Q: What does r2SCAN+U give for monoclinic CeMoO4 (space group C2/c, no. 15)?
A: The largest atomic moment is 0.99 μB, the magnetisation is 0.31 T and the lead of parallel spins over the best other order is 8 meV per magnetic atom.

Q: What does r2SCAN+rVV10 give for monoclinic PbAl2Ge2O8 (space group P21/c, no. 14)?
A: The mean surface energy of the equilibrium shape is 1.14 J/m², the share of the equilibrium shape on its main form of face is 21 %, the flatness of the equilibrium shape is 1.23, the elongation of the equilibrium shape is 1, the sphericity of the equilibrium shape is 0.918 and the formation energy of a 5 nm particle is -2.215 eV per atom.

Q: What does r2SCAN+rVV10 give for La3Te2S (space group P-3m1)?
A: The formation energy is -2.0 eV per atom.

Q: What does r2SCAN+rVV10 give for the (102) face of monoclinic sulfur trioxide (SO3) (space group P21/c, no. 14)?
A: The surface energy is 0.1 J/m².

Q: What does r2SCAN give for tetragonal Gd3InSi (space group I4/mcm, no. 140)?
A: The shear modulus is 36 GPa and the Young's modulus is 90 GPa.

Q: What does r2SCAN give for the (10-1) surface of La2RhAu (space group P21/m)?
A: The work function is 3.0 eV.

Task: estimate the evGW0 from r2SCAN result for trigonal Mg2Al2Se3S2 (space group P-3m1, no. 164).
Answer: least direct gap by evGW0 3.33 eV

Q: What does r2SCAN give for Sr2MgTeO6 (space group I4/m)?
A: The volume is 12 Å³ per atom.

Q: What does r2SCAN give for orthorhombic magnesium thiogallate (MgGa2S4) (space group Imma, no. 74)?
A: The volume is 19 Å³ per atom.
Experiment gives MgGa2S4 (C2/c) a volume of 20.81 Å³/atom (diffraction).

Task: estimate the HSE06 result for Sr2Pt(OH)8 (space group P21/c).
Answer: volume 10 Å³ per atom

Q: What does r2SCAN give for a (0001)-oriented Ta2AlC MAX phase surface (space group P63/mmc, no. 194)?
A: The adsorption energy of O by r2SCAN is -2.74 eV.

Q: What does r2SCAN give for a (105)-oriented α-ThSi2-type lanthanum digermanide surface?
A: The surface energy is 0.6 J/m².

Q: What does HSE06+D3 give for Pd8SiSe15O40 (space group P1)?
A: The calculated band gap with spin-orbit coupling is 2.84 eV, the density is 4.93 g/cm³ and the energy above competing phases is 54 meV/atom.

Q: What does HSEsol give for orthorhombic Bi11In20AsSe48 (space group F222, no. 22)?
A: The volume is 28 Å³ per atom.

Task: estimate the RPBE result for the (10-10) surface of InMo3Te3 (space group P63/m) (slab: large).
Answer: adsorption energy of F by RPBE -0.79 eV, adsorption energy of NH2 by RPBE 0.41 eV and adsorption energy of F less that of NH2 by RPBE -1.20 eV

Q: What does r2SCAN give for rock-salt zirconium monoboride (space group Fm-3m, no. 225) (spin polarisation off)?
A: The density is 5.72 g/cm³, the cohesive energy is 6.38 eV/atom and the states at Fermi level is 0.552 per eV per atom.
Experimentally, ZrB (cubic, Fm-3m) has a density of 6.7 g/cm³ (theoretical density).

Q: What does r2SCAN give for KCu7S4 (space group P1)?
A: The volume is 16 Å³ per atom.

Task: estimate the r2SCAN result for rhombohedral Zr3Pd4 (space group R-3, no. 148).
Answer: magnetic moment 0.0 μB per atom

Q: What does HSE06 give for monoclinic lithium metaplumbate (Li2PbO3) (space group C2/c, no. 15)?
A: The calculated band gap is 2.3 eV.

Q: What does HSE06 give for skutterudite Sn3Ir2Se3 (space group R-3, no. 148)?
A: The calculated band gap is 1.1 eV.

Q: What does HSE06 give for Au3SnP7 (space group P21/m)?
A: The calculated least direct gap is 0.77 eV and the calculated band gap with spin-orbit coupling is 0.47 eV.

Task: estimate the r2SCAN+rVV10 result for tetragonal Ti6ON2 (space group P42/mnm, no. 136).
Answer: density 5.02 g/cm³, energy above competing phases 11 meV/atom, cohesive energy 6.33 eV/atom and states at Fermi level 0.41 per eV per atom

Q: What does r2SCAN give for orthorhombic SrIrO3?
A: The magnetic moment is 0.2 μB per atom.

Q: What does r2SCAN give for a (311)-oriented cubic Hf2Ni3Al5 surface (space group Fm-3m, no. 225) (spin polarisation off)?
A: The surface energy is 1.7 J/m².

Task: estimate the an optimally tuned hybrid (PBE-based) result for Zn5Se4S (space group I-4).
Answer: tuned share of exact exchange at short range 34.0 % and spread of the Wannier function that it's tuned on 3.06 Å²

Q: What does r2SCAN give for V4C3H (space group R-3m)?
A: The magnetic moment is 0.0 μB per atom.

Q: What does r2SCAN give for Ca2Pd6Sb (space group C2/m)?
A: The volume is 19 Å³ per atom.

Task: estimate the r2SCAN+rVV10 result for a (001)-oriented orthorhombic Pr3SiS2 surface (space group Immm, no. 71).
Answer: work function 2.5 eV

Q: What does r2SCAN give for a (201)-oriented monoclinic Bi12CuIn3O28 surface (space group C2, no. 5)?
A: The surface energy is 0.6 J/m².

Q: What does r2SCAN+rVV10 give for a (11-20)-oriented rhombohedral ZnAlBiTe surface (space group R3m, no. 160)?
A: The surface energy is 0.5 J/m².

Task: estimate the r2SCAN+rVV10 result for rhombohedral GaSbTe2 (space group R3m, no. 160).
Answer: density 5.96 g/cm³, energy above competing phases 199 meV/atom, cohesive energy 2.78 eV/atom and states at Fermi level 0.01 per eV per atom

Task: estimate the r2SCAN result for monoclinic niobium ditelluride (space group C2/m, no. 12).
Answer: shear modulus 20 GPa and Young's modulus 50 GPa